Simulation summary

When AuTlI$_4$ (C2/m, No. 12) (at 0.5 GPa) is calculated with r²SCAN, the volume per atom is 40 Å^3/atom.
When MnPd (P4/mmm) (at 12 GPa) is calculated with PBEsol (remark: not the ground state), the volume per atom is 14 Å^3/atom. In experiments on MnPd (P4/mmm) at ambient pressure, the volume is 14.84 Å³/atom (diffraction).
We ran PBEsol+U on MgCu$_2$SiS$_4$ (I$\bar{4}$2m, No. 121) and found that its volume per atom is 19 Å^3/atom. Experiment gives MgCu2SiS4 (Pmn21) a volume of 18.83 Å³/atom (293 K, diffraction).
When CoNiP (P4/nmm) is calculated with TM, the volume per atom is 11 Å^3/atom.
When SnGe (C2/m, No. 12) (under biaxial strain of -0.8% in the (001) plane) is calculated with r²SCAN, the volume per atom is 28 Å^3/atom.
When Rb$_2$SrSn$_2$Te$_4$ (C2/m, No. 12) is calculated with HSE06, the volume per atom is 39 Å^3/atom.
We ran PBEsol on YAlCO (R$\bar{3}$m, No. 166) and found that its volume per atom is 13 Å^3/atom.
When wurtzite zinc polonide is calculated with HSE06, the volume per atom is 32 Å^3/atom. Experiment gives ZnPo (F-43m) a volume of 31.39 Å³/atom (diffraction).
When Y$_3$ScGa$_2$Se$_6$ (Cm, No. 8) (under biaxial strain of -0.8% in the (100) plane) is calculated with HSE06, the volume per atom is 24 Å^3/atom.
When CH4N2O (P21212) (at 2 GPa) is calculated with PET-MAD-S 1.6+D3(BJ) (machine-learned potential), the volume per atom is 7 Å^3/atom.
We ran r²SCAN on Ba$_2$HfTaO$_6$ (P4/mmm, No. 123) and found that its volume per atom is 14 Å^3/atom.
We ran PBEsol on Sr$_2$RuZnO$_6$ (C2/m, No. 12) and found that its volume per atom is 12 Å^3/atom.